First-principles data

Q: What does r²SCAN give for Sr₃Lu(PO₄)₃ (space group R3c, #161)?
A: The crystal density is 4.44 g/cm3, the signed distance to the hull of all other phases (positive above) is 50 meV/atom and the E_coh per atom is 5.98 eV atom⁻¹.

Q: What does r2SCAN+rVV10 give for Re₃Se₄Cl (space group P1̄, #2)?
A: The me* is 1.81 m0.

Task: estimate the r²SCAN result for SrPt₂Si₂ (space group P4/nmm, #129).
Answer: atomic volume 18.3 Å3/atom

Q: What does r²SCAN give for SrHgSn (space group P6₃mc, #186)?
A: The E_f is -0.64 eV atom⁻¹.

Task: estimate the r2SCAN+rVV10 result for BaPdS₂ (space group Cmcm, #63).
Answer: static k value 20.3

Q: What does r²SCAN give for TlGaBi (space group P6₃/mmc, #194)?
A: The E_f is 0.10 eV atom⁻¹.

Q: What does r²SCAN give for BaCuAu (space group P6₃/mmc, #194)?
A: The crystal density is 8.31 g/cm3, the signed distance to the hull of all other phases (positive above) is 58 meV/atom, the E_coh per atom is 3.59 eV atom⁻¹ and the density of states at the Fermi energy is 0.36 per eV per atom.

Q: What does r2SCAN, at 300 K with vibrations give for hexagonal titanium diboride?
A: The equilibrium volume at 300 K (r2SCAN + phonons) is 8.61 Å3/atom.
When it is measured, the volume is 8.59 Å³/atom (diffraction).

Task: estimate the r²SCAN result for hexagonal Pd₂Ge (space group P6̄2m, #189).
Answer: mean absorption cross section per unit volume of a small sphere in water at wavelengths from 700 to 1350 nm 5.9 μm² per μm³ and mean absorption cross section per unit volume of a small sphere in water at wavelengths from 400 to 700 nm 15.0 μm² per μm³

Q: What does Boltzmann equation in PET-MAD, on a structure that the potential relaxed and DFT didn't give for RbSbO₃ (space group Fd3̄m, #227) (temperature: 300)?
A: The off-diagonal share of the lattice thermal conductivity at 300 K in an MLIP-based BTE calculation is 20 %, the four-phonon scattering fraction for heat-carrying phonons at 300 K (BTE, MLIP) is 11 % and the phonon MFP at 50% of cumulative κL at 300 K from the Boltzmann transport equation with an MLIP is 4.3 nm.

Q: What does r2SCAN+rVV10 give for SrCaGa₆ (space group Imm2, #44)?
A: The crystal density is 5.32 g/cm3, the signed distance to the hull of all other phases (positive above) is 24 meV/atom, the E_coh per atom is 3.31 eV atom⁻¹ and the density of states at the Fermi energy is 0.27 per eV per atom.

Q: What does r²SCAN give for Li2PtF6 (space group P-31m)?
A: The magnetic moment per atom is 0.00 Bohr magnetons per atom.

Q: What does phonons alone in PBEsol, at 300 K give for Li₂PdGe₂ (space group I4₁/amd, #141)?
A: The electronic mean free path ℓ at T = 300 K is 8.1 nm.

Task: estimate the r2SCAN+rVV10 result for Lu₂CCl₂ (space group P3m1, #156).
Answer: magnetic moment per atom 0.00 Bohr magnetons per atom

Task: estimate the rev-vdW-DF2 result for 12R-lead(II) iodide.
Answer: E_f -0.63 eV atom⁻¹
Experimentally, PbI2 (trigonal, P-3m1) has a formation enthalpy of -175.5 kJ/mol (298 K).

Q: What does r²SCAN give for PbY₂Th₂O₆ (space group I4/mmm, #139)?
A: The magnetic moment per atom is 0.00 Bohr magnetons per atom.

Task: estimate the r2SCAN+rVV10 result for bismuth pentafluoride (space group I4/m, #87).
Answer: atomic volume 14.1 Å3/atom
When it is measured, the volume is 15.26 Å³/atom (diffraction).

Q: What does r²SCAN give for InAl₃(BO₃)₄ (space group R32, #155) (temperature: 300)?
A: The max. principal κL (300 K, BTE, r2SCAN) is 10.61 W/mK, the isotropic average of the lattice thermal conductivity tensor at 300 K without isotopic disorder (phonon Boltzmann equation, r2SCAN meta-GGA) is 9.95 W/mK, the Γ_4ph/Γ_total of heat-carrying phonons at 300 K (r2SCAN, BTE) is 4 %, the phonon mean free path at 50% cumulative lattice thermal conductivity at 300 K (BTE, r2SCAN) is 25.8 nm, the lattice thermal conductivity along the a axis at 300 K from the Boltzmann transport equation with r2SCAN is 9.53 W/mK and the r2SCAN lattice thermal conductivity κL in the b direction at 300 K from the phonon Boltzmann equation is 9.53 W/mK.

Q: What does r2SCAN+rVV10 give for cubic perovskite barium zirconate?
A: The largest principal effective mass of holes is 2.00 m0, the VB1–VB2 splitting at the VBM is 0.00 eV, the minimum energy separation to the next conduction band for states near the CBM is 0.00 eV and the minimum energy spacing between the highest and second-highest valence bands near the band edge is 0.00 eV.

Task: estimate the GGA-PBEsol result for MAX-phase Ti₂GaC.
Answer: resistivity of a square wire of width 8 nm at 300 K 18.3 uOhm cm

Task: estimate the r²SCAN result for GaPO₃ (space group P2₁, #4).
Answer: atomic volume 14.5 Å3/atom

Q: What does r2SCAN+rVV10 give for HfTaTl₅Te (space group P4/nmm, #129)?
A: The signed spin polarisation of the current (majority +, minority −) is 0.0 %, the vF (rms) is 6.09 10⁵ m/s, the smallest principal plasma frequency is 2.13 eV, the resistivity–MFP product is 16.9 10⁻¹⁶ Ω m², the resistivity–mean free path product along the most favorable axis is 12.5 10⁻¹⁶ Ω m² and the product of bulk resistivity and mean free path along the least favourable axis is 54.7 10⁻¹⁶ Ω m².

Q: What does a calculation of effective masses (r2SCAN on HSE06+D3's structure, without spin-orbit coupling) give for InTeCl (space group Pnma)?
A: The average hole effective mass is 0.91 m0, the electron density-of-states effective mass is 0.26 m0, the electron effective mass in the lightest direction is 0.20 m0, the electron effective mass in the heaviest direction is 0.33 m0, the splitting between the lowest and next conduction bands at the conduction band minimum is 0.66 eV and the density of states effective mass of holes mdh is 2.21 m0.

Q: What does r²SCAN give for TiGa₂ (space group Cmcm, #63)?
A: The atomic volume is 15.8 Å3/atom.